Calculated properties

[r2SCAN] Zr4C3Te2 [P-3m1]: atomic volume = 18.3 Å³/atom
[r2SCAN+rVV10] Cu3Ga [P63/mmc]: atomic volume = 12.0 Å³/atom
[r2SCAN+rVV10] SnSb2Te4 [R-3m]: atomic volume = 32.5 Å³/atom; vs measured: volume 31.94 Å³/atom (diffraction)
[LDA] ZrAuIn [F-43m]: atomic volume = 21.5 Å³/atom
[r2SCAN] Sc2HfAl2C4 [R-3m]: atomic volume = 12.1 Å³/atom
[r2SCAN] Pd2P [Pa-3]: atomic volume = 15.8 Å³/atom
[r2SCAN] Zr6ON5 [C2/m]: atomic volume = 12.1 Å³/atom
[r2SCAN] La4ON3 [Pm-3m]: atomic volume = 18.2 Å³/atom
[r2SCAN] Ag8Al7MoF32 [P-1]: atomic volume = 12.1 Å³/atom
[r2SCAN+rVV10] Sr2La2Bi3 [R-3m]: atomic volume = 41.0 Å³/atom
[PBEsol] Ir2ZnGe [Fm-3m]: atomic volume = 13.7 Å³/atom
[revTPSS] La4Ir11 [P-3m1]: atomic volume = 18.3 Å³/atom
[r2SCAN] Ac2MgO4 [I4/mmm]: atomic volume = 14.7 Å³/atom
[r2SCAN+rVV10] CH2BPS [P3m1]: atomic volume = 11.9 Å³/atom
[r2SCAN] RbGaH3 [P-62m]: atomic volume = 19.8 Å³/atom
[r2SCAN+rVV10] AuSn3Se2 [I4/mmm]: atomic volume = 24.7 Å³/atom
[r2SCAN] Zr32WAl15C16 [P63/mmc]: atomic volume = 17.3 Å³/atom
[r2SCAN+rVV10] Pb2WO5 [Cc]: atomic volume = 14.7 Å³/atom
[r2SCAN] Li4IrPtGa2 [R3m]: atomic volume = 13.3 Å³/atom
[r2SCAN] CaHf3N5 [Cmcm]: atomic volume = 12.8 Å³/atom
[rev-vdW-DF2] Sn2TeBr2 [R-3m]: atomic volume = 33.5 Å³/atom
[r2SCAN+rVV10] Ti3Cu2ZnGa6 [P4/mmm]: atomic volume = 14.3 Å³/atom
[r2SCAN] Rh2FeGa [P21]: atomic volume = 13.8 Å³/atom
[r2SCAN] Ti2TaNb2O7(PO4)3 [P2/c]: atomic volume = 11.5 Å³/atom